Calculations on B₂SbAs in P4̄m2, #115 with PBEsol yield a cell parameter a of 3.529 Å and a unit-cell edge length c of 5.012 Å. With PBEsol, we obtain for a P-on-C substitution (PC) (site 5 of 5) in SiC in P3m1, #156 (site fraction 1/20) a cell parameter a of 3.111 Å, a unit-cell edge length c of 12.71 Å, an average distance from the dopant site to its 4 nearest neighbors of 2.148 Å and a volume change per atom of 2.955 %. With PBE, we obtain for Ti3VSi2Ge2 in Pmmm (under -1.6% of biaxial strain in the (001) plane (on the ordered crystal's own axes)) a cell parameter a of 3.532 Å, a unit-cell parameter b of 4.399 Å and a unit-cell edge length c of 7.635 Å. With PBE+D3(BJ), we obtain for GaIn₃Te₂Se₂ in P3m1, #156 a cell parameter a of 4.124 Å and a unit-cell edge length c of 16.90 Å. With PBE, we obtain for a Mg-on-Al substitution (MgAl) (4-fold site) in Al₂NP in R3m, #160 (site fraction 1/14) a cell parameter a of 3.444 Å, a unit-cell edge length c of 17.81 Å, a mean dopant–nearest-neighbour distance of 2.019 Å and a volume change per atom of -0.192 %. With PBE, we obtain for a Ni-on-Li substitution (NiLi) (site 1 of 2) in NbTaLi₂O₆ in R3, #146 (site fraction 1/8) a cell parameter a of 5.190 Å, a unit-cell edge length c of 14.00 Å, an average distance from the dopant site to its 6 nearest neighbors of 2.157 Å and a volume change per atom of 0.329 %. With PBE, we obtain for Al substituting for Zn in β-brass (CuZn) in Pm-3m (1 in 16) a cell parameter a of 2.959 Å, an average distance from the dopant site to its 8 nearest neighbors of 2.557 Å and a volume change per atom of 0.149 %. Calculations on Ga₃AlSb₃As in Amm2, #38 with r2SCAN yield a cell parameter a of 4.268 Å, a unit-cell parameter b of 8.537 Å, a unit-cell edge length c of 12.08 Å, a mass density of 5.103 g/cm3, an avg. NN distance rNN of 2.573 Å and an average distance from Al to its 4 nearest neighbors of 2.622 Å. Calculations on an In-on-Ti substitution (InTi) in ilmenite-type TiMnO₃ (site fraction 1/8) with PBE yield a cell parameter a of 5.174 Å, a unit-cell edge length c of 14.29 Å, an average distance from the dopant site to its 6 nearest neighbors of 2.189 Å and a volume change per atom of 0.992 %. Calculations on In substituting for Si (site 2 of 8) in SnGe3Si8 in P1 (1 in 16) with r2SCAN yield a cell parameter a of 3.924 Å, a unit-cell parameter b of 6.562 Å, a unit-cell edge length c of 10.57 Å, an average distance from the dopant site to its 4 nearest neighbors of 2.564 Å and a volume change per atom of 2.260 %. With PBEsol, we obtain for Cd substituting for V in CuVSSe in Pmm2 (12.5% Cd) a cell parameter a of 3.871 Å, a unit-cell parameter b of 3.880 Å, a unit-cell edge length c of 5.263 Å, an average distance from the dopant site to its 4 nearest neighbors of 2.558 Å and a volume change per atom of 1.130 %. With r²SCAN+D3(BJ), we obtain for an As-on-Te substitution (AsTe) (site 3 of 6) in BiSb₃Te₆ in P1, #1 (site fraction 1/18) a cell parameter a of 4.268 Å, a unit-cell parameter b of 7.403 Å, a unit-cell edge length c of 10.67 Å, an average distance from the dopant site to its 6 nearest neighbors of 3.015 Å and a volume change per atom of -2.288 %. Calculations on a Ge-on-Ga substitution (GeGa) (site 1 of 2) in 2H ε-GaSe (x_Ge = 25%) with PBE+D3(BJ) yield a cell parameter a of 3.824 Å, a unit-cell edge length c of 15.94 Å, an average distance from the dopant site to its 4 nearest neighbors of 2.538 Å and a volume change per atom of 3.255 %. Calculations on In2GaAl2Sb5 in Cm with r2SCAN yield a cell parameter a of 7.727 Å, a unit-cell parameter b of 22.38 Å and a unit-cell edge length c of 4.464 Å. Calculations on cubic perovskite MgRbH₃ with PBEsol yield a cell parameter a of 4.066 Å. With PBE, we obtain for t-ZrO₂ a cell parameter a of 3.623 Å, a unit-cell edge length c of 5.280 Å, a mass density of 5.905 g/cm3, an avg. NN distance rNN of 2.080 Å and a closest atom–atom distance of 2.080 Å. When it is measured, a = 5.11 Å (tetragonal, face-centred fluorite-type cell) and the density is 6.1 g/cm³ (tetragonal, theoretical density). Calculations on Ta₂LiNaO₆ in R3, #146 with PBE yield a cell parameter a of 5.398 Å and a unit-cell edge length c of 13.90 Å. With PBE, we obtain for an As-on-Sb substitution (AsSb) (4-fold site) in Ir3Ge7-type Mo₃Sb₇ (x_As = 3.57%) a cell parameter a of 9.636 Å, an average distance from the dopant site to its 4 nearest neighbors of 2.768 Å and a volume change per atom of -0.688 %. With PBE, we obtain for Zr substituting for Sc (site 1 of 2) in Sc4InN5 in R-3m (6.25% Zr) a cell parameter a of 3.231 Å, a unit-cell edge length c of 39.36 Å, an average distance from the dopant site to its 6 nearest neighbors of 2.242 Å and a volume change per atom of 0.234 %. With PBE, we obtain for an As-on-Si substitution (AsSi) in ε-FeSi in P2₁3, #198 (site fraction 1/16) a cell parameter a of 4.478 Å, an average distance from the dopant site to its 13 nearest neighbors of 2.603 Å and a volume change per atom of 0.923 %. Calculations on LiRhAl2 in Fm-3m with PBEsol yield a cell parameter a of 6.002 Å. In the lab, LiRhAl2 (Fm-3m) shows a = 5.977 Å (diffraction). With PBEsol, we obtain for Al₃Cu₂ in I4/mmm, #139 a cell parameter a of 2.756 Å, a unit-cell edge length c of 18.17 Å, a mass density of 5.008 g/cm3, an avg. NN distance rNN of 2.603 Å and a closest atom–atom distance of 2.600 Å. Calculations on Ga₆TeSe₃S₂ in Cm, #8 with PBE+D3(BJ) yield a cell parameter a of 6.522 Å, a unit-cell parameter b of 11.30 Å, a unit-cell edge length c of 8.262 Å, a mass density of 4.798 g/cm3, an avg. NN distance rNN of 2.439 Å and an angle between the a and c axes of the conventional cell of 105.6 deg. With PBEsol, we obtain for ZrHfSrBaO₆ in P4/mmm, #123 a cell parameter a of 4.143 Å and a unit-cell edge length c of 16.58 Å.